Computed values

## MnFe4Pt4Ni (P4mm)
PBEsol+DMFT results
long-time d-shell moment in the paramagnet (maximum over sites): 3.571 μ_B
maximum equal-time d-shell moment: 3.728 μ_B

## Al2P4N3As3 (Amm2)
DFT (LDA) results
remark: doubtful: it includes the strain energy of another functional's geometry
formation energy: -0.02 eV/atom

## CoIn2S4 (I-4)
MACE-MPA-0 (machine-learned potential) results
Voigt–Reuss–Hill shear modulus: 16.33 GPa
E_VRH: 40.66 GPa
c11: 35.17 GPa
c12: 20.93 GPa
c13: 20.84 GPa
c33: 45.09 GPa

## Ti3Cu4 (I4/mmm)
DFT-r2SCAN results
atomic volume: 13.8 Å³/atom
experiment: volume 13.86 Å³/atom (diffraction)